Calculations on tetragonal LaPtScSi$_2$ (#119) with r2SCAN yield a phonon-limited basal-plane resistivity at 300 K of 31.53 uOhm cm, a 300 K lattice-scattering resistivity along c of 36.50 uOhm cm, a total EPC strength λ of 0.159 and an electron mean free path (EMFP) at 300 K of 12.73 nm. With PBEsol, we obtain for tetragonal O$_4$Sc$_4$Ti (#87) (at the lattice parameters of Sc$_4$TiN$_4$) a phonon-limited basal-plane resistivity at 300 K of 58.53 uOhm cm, a 300 K lattice-scattering resistivity along c of 133.2 uOhm cm, a total EPC strength λ of 0.721 and an electron mean free path (EMFP) at 300 K of 2.115 nm. Calculations on TaAl4 (R-3m) with PBEsol yield a phonon-limited basal-plane resistivity at 300 K of 11.36 uOhm cm, a 300 K lattice-scattering resistivity along c of 34.92 uOhm cm, a total EPC strength λ of 0.562 and an electron mean free path (EMFP) at 300 K of 7.340 nm. Calculations on hexagonal AlCuN$_2$Ti$_4$ (#187) with r2SCAN yield a phonon-limited basal-plane resistivity at 300 K of 38.11 uOhm cm, a 300 K lattice-scattering resistivity along c of 92.50 uOhm cm, a total EPC strength λ of 0.523 and an electron mean free path (EMFP) at 300 K of 4.038 nm. Calculations on α-tantalum (-1% uniaxial deformation along [001]) with PBEsol yield a phonon-limited basal-plane resistivity at 300 K of 12.62 uOhm cm, a 300 K lattice-scattering resistivity along c of 12.22 uOhm cm, a total EPC strength λ of 0.947 and an electron mean free path (EMFP) at 300 K of 3.667 nm. Experiment gives unstrained Ta (Im-3m) a resistivity of 12.3 μΩ cm (293 K) and an electron–phonon coupling constant of 0.69 (tunnelling). Experiment gives unstrained Ta (bcc, Im-3m) a resistivity of 12.3 μΩ cm. Calculations on hexagonal AsCHfTi (#186) with r2SCAN yield a phonon-limited basal-plane resistivity at 300 K of 38.20 uOhm cm, a 300 K lattice-scattering resistivity along c of 74.03 uOhm cm, a total EPC strength λ of 0.747 and an electron mean free path (EMFP) at 300 K of 2.795 nm. With r2SCAN, we obtain for tetragonal InNi$_2$Sn (#123) a phonon-limited basal-plane resistivity at 300 K of 22.43 uOhm cm, a 300 K lattice-scattering resistivity along c of 21.77 uOhm cm, a total EPC strength λ of 0.655 and an electron mean free path (EMFP) at 300 K of 6.122 nm. With r2SCAN, we obtain for tetragonal C$_4$Ti$_3$V (#139) a phonon-limited basal-plane resistivity at 300 K of 33.22 uOhm cm, a 300 K lattice-scattering resistivity along c of 25.74 uOhm cm, a total EPC strength λ of 0.541 and an electron mean free path (EMFP) at 300 K of 4.798 nm. Calculations on tetragonal AgHf$_2$ (#139) (at the lattice parameters of Ti$_2$Ag) with PBEsol yield a phonon-limited basal-plane resistivity at 300 K of 19.21 uOhm cm, a 300 K lattice-scattering resistivity along c of 14.82 uOhm cm, a total EPC strength λ of 0.465 and an electron mean free path (EMFP) at 300 K of 7.407 nm. Calculations on tetragonal Nb$_2$Pd (#129) with PBEsol yield a phonon-limited basal-plane resistivity at 300 K of 18.59 uOhm cm, a 300 K lattice-scattering resistivity along c of 30.76 uOhm cm, a total EPC strength λ of 0.535 and an electron mean free path (EMFP) at 300 K of 5.580 nm. Calculations on trigonal CdPt$_2$ (#164) with PBEsol yield a phonon-limited basal-plane resistivity at 300 K of 4.855 uOhm cm, a 300 K lattice-scattering resistivity along c of 11.70 uOhm cm, a total EPC strength λ of 0.205 and an electron mean free path (EMFP) at 300 K of 16.39 nm. With r2SCAN, we obtain for Heusler Pd$_2$ScSn (+3% [001] uniaxial strain, lateral dimensions fixed) a phonon-limited basal-plane resistivity at 300 K of 58.72 uOhm cm, a 300 K lattice-scattering resistivity along c of 55.27 uOhm cm, a total EPC strength λ of 0.946 and an electron mean free path (EMFP) at 300 K of 3.143 nm. In experiments on unstrained Pd2ScSn (Fm-3m), the electron–phonon coupling constant is 0.52 (polycrystal, by McMillan's formula, inverted McMillan formula from Tc and the Debye temperature). In experiments on unstrained Pd2ScSn (Fm-3m), the resistivity is 86.38 μΩ cm (polycrystal, 300 K, ac van der Pauw four-probe). Calculations on hexagonal In$_2$PTi$_6$ (#189) with r2SCAN yield a phonon-limited basal-plane resistivity at 300 K of 115.5 uOhm cm, a 300 K lattice-scattering resistivity along c of 17.98 uOhm cm, a total EPC strength λ of 0.194 and an electron mean free path (EMFP) at 300 K of 6.089 nm. With r2SCAN, we obtain for tetragonal B$_2$IrLaRu (#119) (at the lattice parameters of LaRuCoB$_2$) a phonon-limited basal-plane resistivity at 300 K of 21.88 uOhm cm, a 300 K lattice-scattering resistivity along c of 29.99 uOhm cm, a total EPC strength λ of 0.456 and an electron mean free path (EMFP) at 300 K of 7.198 nm. Calculations on hexagonal NiScZn$_4$ (#187) (at the lattice parameters of YNiZn$_4$) with r2SCAN yield a phonon-limited basal-plane resistivity at 300 K of 62.00 uOhm cm, a 300 K lattice-scattering resistivity along c of 35.00 uOhm cm, a total EPC strength λ of 0.949 and an electron mean free path (EMFP) at 300 K of 3.118 nm. Calculations on tetragonal Ga$_4$ScV$_2$ (#139) with PBEsol yield a phonon-limited basal-plane resistivity at 300 K of 30.21 uOhm cm, a 300 K lattice-scattering resistivity along c of 23.83 uOhm cm, a total EPC strength λ of 0.273 and an electron mean free path (EMFP) at 300 K of 6.503 nm.